DFT results

Y2CuPd in Fm-3m | PBEsol | elastic stiffness constant C$_{44}$: 35.82 GPa | direction-averaged Drude plasma frequency: 5.418 eV | ρ$_{0λ}$ averaged over transport directions: 9.357 10⁻¹⁶ Ω m² | Poisson's ratio (Voigt–Reuss–Hill average): 0.330 | aggregate compressional wave velocity V$_P$: 4.373 km s⁻¹ | polycrystalline transverse sound velocity: 2.204 km s⁻¹
MgAg$_2$SiS$_3$Se in Cm | MACE-MPA-0 (machine-learned potential) | heat of formation: -0.60 eV per atom
VCu$_2$NaSe$_4$ in P$\bar{4}$2m | r²SCAN | calculated lowest direct bandgap: 1.076 eV
TlKS in P3m1 | rSCAN (remark: doubtful: it includes the strain energy of another functional's geometry) | heat of formation: -0.86 eV per atom
TaLiO$_2$ in P6$_3$/mmc | MACE-MPA-0 (machine-learned potential) | elastic stiffness constant C$_{44}$: 72.27 GPa | Poisson's ratio (Voigt–Reuss–Hill average): 0.262 | aggregate compressional wave velocity V$_P$: 5.712 km s⁻¹ | polycrystalline transverse sound velocity: 3.244 km s⁻¹ | θ$_D$ from elastic constants: 500.7 K
GaAlN2 in P4/mmm, at 12 GPa | r²SCAN | ΔV/V$_0$: -4.083 %
AlGaSc$_2$N$_4$ in P4/mmm | HSE12 | calculated lowest direct bandgap: 2.307 eV
NbRu3Si2 in P4/mmm | optB86b-vdW | average volume per atom: 13.6 Å³ per atom
HgCdSeS in Cc | HSE06 | electron effective mass m*: 0.08 mₑ
SnCoCa in P4/nmm | MACE-MPA-0 (machine-learned potential) | elastic stiffness constant C$_{44}$: 19.60 GPa | Poisson's ratio (Voigt–Reuss–Hill average): 0.263 | aggregate compressional wave velocity V$_P$: 3.820 km s⁻¹ | polycrystalline transverse sound velocity: 2.166 km s⁻¹ | θ$_D$ from elastic constants: 254.3 K
Hg$_4$CdMg$_2$S$_7$ in R3m, under biaxial strain of +0.5% in the (0001) plane | r²SCAN | average volume per atom: 25.1 Å³ per atom
GaAlB2N4 in Amm2 | PBEsol | heat of formation: -0.89 eV per atom
AlInGe$_2$ in P4/mmm | PET-OMAD-S (machine-learned potential) (remark: doubtful: it relaxed to a cell whose proportions differ from the given one's by over 8%) | elastic stiffness constant C$_{44}$: 15.17 GPa | Poisson's ratio (Voigt–Reuss–Hill average): 0.457 | aggregate compressional wave velocity V$_P$: 3.387 km s⁻¹ | polycrystalline transverse sound velocity: 0.957 km s⁻¹ | θ$_D$ from elastic constants: 120.4 K
Ca$_3$SrO$_4$ in Pm$\bar{3}$m, under biaxial strain of +2% in the (001) plane | PBEsol | static dielectric constant κ: 27.0
SrTlO6I in P312 | SevenNet-0+D3(BJ) (machine-learned potential) | Hill shear modulus: 32.50 GPa | aggregate Young's modulus Y (VRH): 85.86 GPa | elastic stiffness constant C$_{11}$: 164.1 GPa | elastic stiffness constant C$_{12}$: 98.19 GPa | elastic stiffness constant C$_{13}$: 48.04 GPa | elastic stiffness constant C$_{33}$: 80.40 GPa
CaGe$_3$S$_4$ in Pm, under biaxial strain of -1.2% in the (010) plane | r2SCANh | calculated lowest direct bandgap: 1.037 eV
TiGeTe in P4/nmm | HSE06 | Hill shear modulus: 73.53 GPa | aggregate Young's modulus Y (VRH): 177.7 GPa | elastic stiffness constant C$_{11}$: 191.1 GPa | elastic stiffness constant C$_{12}$: 72.80 GPa | elastic stiffness constant C$_{13}$: 51.21 GPa | elastic stiffness constant C$_{33}$: 183.6 GPa
RuMo$_3$ in Immm | HSEsol+SOC | average volume per atom: 14.7 Å³ per atom
CdBe4S2Se3 in Imm2, -3% uniaxial strain along [010] | r²SCAN | static dielectric constant κ: 8.6
Al$_2$Pt$_2$LaSc in P$\bar{3}$m1, at a pressure of 8 GPa | HSE06 (remark: without LO-TO splitting) | maximum zone-center phonon frequency (no LO-TO splitting): 355 cm^-1
PbHfO3 in R3m, -2.25% biaxial strain in the (0001) plane | PBEsol | average volume per atom: 13.7 Å³ per atom; vs expt.: unstrained PbHfO3 (Pbam): volume = 14.10 Å³/atom (100 K, diffraction)
PdV$_5$ in Cmmm | HSE06 | heat of formation: -0.14 eV per atom
Ga$_4$InP$_3$As$_2$ in R3m, ε_[11$\bar{2}$0] = +1%, uniaxial | r²SCAN (remark: without LO-TO splitting) | maximum zone-center phonon frequency (no LO-TO splitting): 379 cm^-1
PtAuAgZn in P4mm | HSE06 | K$_0$: 138 GPa
PdYP in P6$_3$/mmc | HSE06 (remark: without LO-TO splitting) | maximum zone-center phonon frequency (no LO-TO splitting): 307 cm^-1
IrV$_2$C in R3m, ε_[11$\bar{2}$0] = +0.5%, uniaxial | HSE06 | average volume per atom: 11.2 Å³ per atom
strontium cyanamide in C2/m | PET-OMAD-S (machine-learned potential) | θ$_D$ from elastic constants: 278.5 K
tin dioxide in I4/m | r²SCAN | average volume per atom: 15.1 Å³ per atom; vs expt.: SnO2 (P42/mnm): volume = 11.92 Å³/atom (diffraction)
TaVP$_2$ in P$\bar{3}$m1 | r²SCAN (remark: doubtful) | intraband plasma frequency ω$_p$ (E ∥ c): 3.143 eV
Au2NiGa in P4/mmm, on the lattice of Ir2NiGa | HSE06 | DOS near E$_F$ (about ±0.2 eV): 0.257 states/eV per atom | maximum spin magnetic moment on a single atom: 0.125 μB
Ni$_2$RhTi$_3$ in P4/mmm | HSE06 (remark: doubtful: this method may have relaxed the cell to another structure than the given one) | DOS near E$_F$ (about ±0.2 eV): 0.680 states/eV per atom
TiHfB$_4$ in Immm | HSE06 | calculated band gap E$_g$: 0.00 eV